compound & space group & method & volume [Å^3/atom] & measured \\
\hline
TaMo2Si2C5 & P3m1 & HSE & 11.9 & - \\
mercury telluride & #216 & r²SCAN & 35.5 & volume 33.85 Å³/atom (diffraction) \\
WRh & #123 & r2SCAN+rVV10 & 14.5 & - \\
Mo2Si & #140 & r²SCAN & 14.4 & - \\
fluorite-type cobalt disilicide & - & LDA & 12.3 & volume 12.87 Å³/atom (diffraction) \\
FeCoS2 & #115 & HSE06+D3(BJ) & 14.4 & - \\
Ba2Zn3Al & #8 & GGA-PBEsol & 25.5 & - \\
BaZrPt & #129 & BLYP & 30.3 & - \\